{"compound": "Ga15AuCu32Sc16", "space_group": "#229", "system": "non-spin-polarized", "method": "r²SCAN", "E_f [eV per atom]": -0.40}
{"compound": "InMg2AgTe4", "space_group": "#121", "method": "HSE", "calculated VBM–CBM gap [eV]": 2.05}
{"compound": "BaSr4O5", "space_group": "C2/m", "method": "HSE", "net magnetization [μB per atom]": 0.00}
{"compound": "famatinite-type Cu3SbSe4", "method": "r²SCAN", "mean atomic volume [Å^3/atom]": 22.6, "measured": "volume = 22.59 Å³/atom (diffraction)"}
{"compound": "B33 PtZr", "method": "r²SCAN", "mass density [g/cm³]": 12.42, "energy relative to competing phases [meV/atom]": -136, "energy of cohesion [eV per atom]": 6.89, "electronic DOS g(E_F) [per eV per atom]": 0.38}
{"compound": "C6H5ON2Cl", "space_group": "#14", "method": "HSE", "calculated direct band gap [eV]": 4.93}
{"compound": "AgBSe2", "space_group": "I-42d", "system": "(102) surface", "method": "r²SCAN", "specific surface energy [J/m2]": 0.27}
{"compound": "Ag3PbP7", "space_group": "P21/m", "method": "r²SCAN", "net magnetization [μB per atom]": 0.00}
{"compound": "Hf4N", "space_group": "P-43m", "system": "no spin", "method": "r²SCAN", "mean atomic volume [Å^3/atom]": 20.6}
{"compound": "Fe11Si5", "space_group": "Pm-3m", "method": "r²SCAN", "remark": "the magnetic order is undecided", "net magnetization [μB per atom]": 0.99}
{"compound": "CuCd2GaTe4", "space_group": "I-4", "system": "(103) surface", "method": "r2SCAN+rVV10", "specific surface energy [J/m2]": 0.52}
{"compound": "InGa17O42As6", "space_group": "#1", "method": "r2SCANh", "E_f [eV per atom]": -1.84}
{"compound": "Zn3PtCa4", "space_group": "#25", "method": "r²SCAN", "mean atomic volume [Å^3/atom]": 25.2}
{"compound": "LiScC2N4", "space_group": "#60", "system": "(010)-oriented surface", "method": "r2SCAN+rVV10", "specific surface energy [J/m2]": 0.84}
{"compound": "GaW31", "space_group": "#225", "method": "r²SCAN", "shear modulus [GPa]": 154, "modulus of elasticity [GPa]": 397}
{"compound": "magnesium orthotellurate", "space_group": "#148", "method": "HSE", "calculated VBM–CBM gap [eV]": 5.22}
{"compound": "Co13Fe4Sm2", "space_group": "#160", "method": "r²SCAN", "E_f [eV per atom]": -0.07}
{"compound": "NpNi4As2", "space_group": "P42/mnm", "method": "r²SCAN", "net magnetization [μB per atom]": 0.00}
{"compound": "InScSe2", "space_group": "#166", "system": "start: HSE06", "method": "GW (G0W0@HSE06)", "calculated VBM–CBM gap [eV]": 0.80}
{"compound": "Pt2InSn2", "space_group": "P63/mmc", "system": "(0001) surface", "method": "RPBE", "RPBE-calculated hydrogen adsorption energy ΔE_H* [eV]": 0.15, "RPBE-calculated sulfur adsorption energy ΔE_S* [eV]": -0.22, "DFT-RPBE ΔΔE_ads(H − S) [eV]": 0.36}
{"compound": "TiMg4N4", "space_group": "#2", "method": "r²SCAN", "shear modulus [GPa]": 76, "modulus of elasticity [GPa]": 190}
{"compound": "Sn7CoLa3", "space_group": "#38", "method": "r2SCAN+rVV10", "shear modulus [GPa]": 39, "modulus of elasticity [GPa]": 99}
{"compound": "AuLa5Te4", "space_group": "#139", "method": "r2SCAN+rVV10", "mean atomic volume [Å^3/atom]": 33.1}
{"compound": "WTi4C5", "space_group": "#12", "method": "r²SCAN", "mean atomic volume [Å^3/atom]": 10.1}